Calculated properties

When V14Mo31N48 [P-31m] is calculated with r2SCAN meta-GGA, the volume is 9.7 Å³/atom. We ran r2SCAN+U on Fe1 Mg1 O12 V4 [P2/m, #10] and found that its density is 3.90 g/cm³ and its energy above competing phases is 15 meV/atom. We ran r2SCAN meta-GGA on Ba3Nb2O7 [I4/mmm] and found that its volume is 15.1 Å³/atom. We ran r2SCAN meta-GGA on Ru3 W1 [P6₃/mmc, #194] and found that its energy of formation is -0.05 eV/atom. When Ni₂B (dinickel boride) [I4/mcm, #140] is calculated with r2SCAN meta-GGA, the volume is 8.5 Å³/atom. When Ni2B (I4/mcm) is measured, the volume is 8.82 Å³/atom (diffraction). When In2 N3 Sc1 [P3̄m1, #164] is calculated with r2SCAN meta-GGA, the volume is 12.2 Å³/atom. When Ca2 Cu5 N3 [P2₁/m, #11] is calculated with r2SCAN meta-GGA, the energy of formation is -0.33 eV/atom. When Al1 In1 O3 [Pnma, #62] is calculated with HSE06 hybrid DFT, the energy of formation is -2.33 eV/atom. When Co2 O5 Te1 [C2/c, #15] is calculated with r2SCAN+rVV10, the energy of formation is -1.21 eV/atom. We ran r2SCAN+U on As2 Cu2 Mn1 O8 Zn1 [C2/m, #12] and found that its largest atomic moment is 4.23 μB, its magnetisation is 0.00 T and its lead of parallel spins over the best other order is -2 meV per magnetic atom. We ran r2SCAN meta-GGA on a Fe4 Hf1 Si2(010) slab [Pnnm, #58] and found that its work function is 3.99 eV. When Ba1 Sb1 Te4 Zn1 [C2/m, #12] is calculated with r2SCAN meta-GGA, the net moment is 0.00 μB/atom. When CaRuGe2 [P21/m] (no spin) is calculated with r2SCAN meta-GGA, the volume is 19.8 Å³/atom. When Mn2 Sb2 Ta1 Te4 V3 [P3̄m1, #164] is calculated with r2SCAN+rVV10, the calculated band gap is 0.00 eV. When Al1 Ba2 Mg1 N3 [C2/c, #15] is calculated with r2SCAN meta-GGA, the net moment is 0.00 μB/atom. We ran DFT (PBEsol) on Ge1 Ni9 [P4/mmm, #123] and found that its bulk modulus is 216 GPa. When Fe12 H2 O23 Si2 [C2, #5] is calculated with derived from the RPA on the spins' coupling (on r2SCAN+U's orbitals), the lead of the best antiparallel order over parallel spins by the RPA is 217 meV per magnetic atom. When Al1 Mn3 Na1 O8 [P2₁, #4] is calculated with HSE06 hybrid DFT (remark: the magnetic order is undecided), the largest atomic moment is 2.57 μB, the magnetisation is 0.00 T and the lead of parallel spins over the best other order is -12 meV per magnetic atom. We ran r2SCAN meta-GGA on As4 La2 Sr3 [R3̄m, #166] and found that its density is 4.81 g/cm³, its energy above competing phases is 126 meV/atom and its cohesive energy is 4.20 eV/atom. We ran r2SCAN meta-GGA on La2 Ni5 Sc3 [P2₁/m, #11] and found that its volume is 18.5 Å³/atom. We ran r2SCAN+rVV10 on Ga1 N6 P3 [Fdd2, #43] and found that its energy of formation is -0.55 eV/atom. We ran r2SCAN+U on CuGa₂O₄ (copper(II) gallate) [Pmma, #51] and found that its shear modulus is 67 GPa and its Young's modulus is 180 GPa. We ran r2SCAN meta-GGA on K2NiF4-type Ba₂RuO₄ [I4/mmm, #139] (remark: the magnetic order is undecided) and found that its net moment is 0.29 μB/atom. We ran r2SCAN+U on Mo3 O5 [Pmmm, #47] and found that its volume is 12.0 Å³/atom.